First-principles data

formula, symmetry, system, measured, functional, result
CClN, #160, -, CClN (Pmmn): volume = 21.63 Å³/atom (diffraction), r²SCAN+D3(BJ), cell volume per atom 19.5 Å3/atom
Sc6SeTe8, #156, (0001) in-plane biaxial strain of +1%, -, rev-vdW-DF2, cell volume per atom 29.3 Å3/atom
V5Ge3, P63/mcm, -, -, PBEsol+DMFT, largest long-lived d-shell local moment in the paramagnetic state 0.616 Bohr magnetons; largest instantaneous d-shell magnetic moment 2.031 Bohr magnetons; quasiparticle mass renormalization 1.570
VHfS2Se2, C2/m, -, -, rev-vdW-DF2, calculated energy gap 0.00 eV